| Formula | Space group | Case | lab value | Theory | Computed band gap [eV] |
|---|---|---|---|---|---|
| tetragonal Pb2NbTiO6 | P4/mmm | +3% strain applied along the [110] axis | - | HSE03 | 0.00 |
| La2PbS4 | I-42d | -1.6% biaxial strain in the (110) plane | - | PBE0@PBE | 3.90 |
| Ca2BiTaO6 | I4/m | - | - | PBE0 | 4.22 |
| triclinic ordered In0.25Ga0.25Al0.5P | P1 | - | - | HSE06@PBE | 1.99 |
| theta-alumina | - | - | band gap 7.4 eV (θ) | HSE06@PBE | 6.49 |
| orthorhombic KO3Cl | Pnma | - | KO3Cl (P21/m): band gap 8.0 eV (reflection and photoemission yield spectra) | DFT (LDA) | 5.28 |
| ilmenite NaBiO3 | R-3 | at 4.5 GPa | NaBiO3 (R-3) at ambient pressure: band gap 2.6 eV | HSE06@PBE | 2.58 |
| trigonal SnSi5C6 | P3m1 | - | - | GW (G₀W₀@PBEsol) | 1.46 |
| MnFe3Ni3Co | Pmm2 | at 3 GPa | - | DFT (r2SCAN) | 0.00 |
| orthorhombic ordered Ba0.5Sr0.5TiO3 | Cmmm | using the BaSrHf2O6 cell parameters | Ba0.5Sr0.5TiO3 (alloy, Pm-3m): band gap 3.46 eV (film, optical absorption edge) | hybrid DFT (HSE06) | 2.81 |
| α-V2O5 | Pmmn | - | optical gap 2.31 eV (powder, diffuse reflectance) | HSE06+D3(BJ) | 3.42 |
| orthorhombic MoSi2C3 | Imm2 | - | - | DFT (r2SCAN) | 0.00 |